In experiments on HgCl2 (Pnma), the formation enthalpy is -224.3 kJ/mol (298.15 K).
Q: What does MS2 give for mercury(II) chloride (#62)?
A: The ΔHf is -0.66 eV per atom.

When Mg(OH)2 (P-3m1) is measured, the formation enthalpy is -924.3 kJ/mol (at 298 K).
Task: estimate the r2SCAN0 result for brucite Mg(OH)2 (P-3m1).
Answer: ΔHf -1.90 eV per atom

Measurements on Cd3P2 (Pn-3m) find a volume of 22.25 Å³/atom (diffraction).
Q: What does HSEsol give for tetragonal cadmium phosphide?
A: The mean atomic volume is 23.1 Å³ per atom.

Task: estimate the SCAN result for spinel zinc chromite.
Answer: μ_spin(Cr) 2.38 μ_B

Measurements on As2O3 (P21/c) find a band gap of 4.0 eV (monoclinic).
Q: What does vdW-DF2 give for claudetite (arsenic(III) oxide) (#14)?
A: The computed Eg (direct) is 3.81 eV.

Measurements on ThC2 (C2/c) find a formation enthalpy of -122.2 kJ/mol (monoclinic, 298 K).
Task: estimate the BLYP result for monoclinic thorium dicarbide.
Answer: ΔHf -0.35 eV per atom

Experimentally, Co2MnGe (Fm-3m) has a saturation moment per atom of 1.25 μB (polycrystal, 4.2 K, magnetisation at 70 kOe).
Q: What does vdW-DF3-opt2 give for Co2MnGe (Fm-3m)?
A: The magnetic moment per atom is 1.25 μ_B/atom.

Experiment gives AgInSe2 (I-42d) a = 6.102, c = 11.69 Å (chalcopyrite, 298 K).
Q: What does revPBE+D3 give for tetragonal silver indium selenide?
A: The length of lattice vector a is 6.106 Å and the unit cell dimension c is 11.776 Å.